| compound | space group | method | remark | calculated Eg [eV] | observed |
|---|---|---|---|---|---|
| TaGaSr2O6 | I4/m, tetragonal | HSE06 hybrid DFT | - | 5.68 | - |
| HfCaTeO6 | P312, trigonal | HSE06 hybrid DFT | - | 4.65 | - |
| Pb4ZrTiO12 | Cmmm | HSE06 hybrid DFT | - | 2.29 | - |
| Zn15Cd8Mg8SiTe32 | P-4, tetragonal | HSEsol | - | 1.15 | - |
| AgNdO2 | R-3m, rhombohedral | HSE06 hybrid DFT | 4f levels left out | 3.95 | - |
| HgAs2O6 | P-31m, trigonal | HSE06 hybrid DFT | - | 2.60 | - |
| Al6Cd2Te11 | P21, monoclinic | r²SCAN+rVV10 | - | 1.68 | - |
| AgMgZnAlTe4 | I-4 | HSE06 hybrid DFT | - | 2.40 | - |
| TcGa3N4 | Pmn21, orthorhombic | HSE06 hybrid DFT | - | 1.08 | - |
| Ni3MgLi2O8 | P63mc, hexagonal | HSE06 hybrid DFT | - | 2.63 | - |
| CuY6Cs5Se6S6 | P321, trigonal | HSE06 hybrid DFT | - | 2.21 | - |
| Li2AgAuGa4O8 | P2/m | r2SCAN meta-GGA | - | 1.37 | - |
| ScLa3O6 | R-3, rhombohedral | HSE06 hybrid DFT | - | 5.64 | - |
| MoTeSe | Pnnm, orthorhombic | r2SCAN meta-GGA | - | 1.07 | - |
| Os2ThP2 | P4/nmm, tetragonal | r2SCAN meta-GGA | - | 0.00 | - |
| BiKSe2 | R-3m, rhombohedral | G0W0 with spin-orbit coupling | - | 1.43 | band gap 1.09 eV (powder, diffuse reflectance) |
| TiAg2S3 | Cmce, orthorhombic | HSE06 hybrid DFT | - | 0.96 | - |
| SnAl4Sb2Te | I-4, tetragonal | G0W0 with spin-orbit coupling | - | 1.48 | - |
| Mo2N3 | Cm, monoclinic | r2SCAN meta-GGA | - | 0.00 | - |
| HfAl2 | Fd-3m | r2SCAN meta-GGA | - | 0.00 | - |
| Ga2MgSiN4 | I-42m, tetragonal | HSE06 hybrid DFT | - | 4.18 | - |
| Rb7AsS2 | Cmcm, orthorhombic | HSE06+D3 | - | 1.23 | - |
| Sr3CuO6 | P21/c, monoclinic | r²SCAN+U+rVV10 | - | 1.81 | - |
| Zn2OSe | I-42d, tetragonal | HSE06 hybrid DFT | - | 1.76 | - |